When ordered Hf0.5Ti0.5Ge (P4/mmm, no. 123) is calculated with DFT-LDA, the volume is 17.7 Å³/atom.
We ran GFN1-xTB (tight binding) on ordered Sn0.125Si0.875 (P-4m2, no. 115) and found that its volume is 23.0 Å³/atom.
When rock-salt NbC (Fm-3m) is calculated with r2SCAN meta-GGA, the volume is 11.3 Å³/atom. In experiments on it, the volume is 11.16 Å³/atom (diffraction).
We ran DFT (PBEsol) on O3-ScNaO2 and found that its volume is 11.6 Å³/atom. Experimentally, it has a volume of 11.77 Å³/atom (diffraction).
When β-Sn (pressurized to 6 GPa) is calculated with DFT (PBE), the volume is 25.7 Å³/atom. Measurements on Sn (I41/amd) at ambient pressure find a volume of 27.06 Å³/atom (298 K, diffraction).
When zinc blende CdS (under biaxial strain of -2.25% in the (111) plane) is calculated with DFT (PBEsol), the volume is 24.2 Å³/atom. In the lab, unstrained CdS (F-43m) shows a volume of 24.81 Å³/atom (diffraction).
We ran PET-MAD-S 1.6 (machine-learned potential) on AlBP2 (P-4m2, no. 115) and found that its volume is 15.8 Å³/atom.
We ran DFT (PBEsol) on tetragonal Pt2Si (pressurized to 8 GPa) and found that its volume is 14.8 Å³/atom. Experiment gives Pt2Si (I4/mmm) at ambient pressure a volume of 15.49 Å³/atom (diffraction).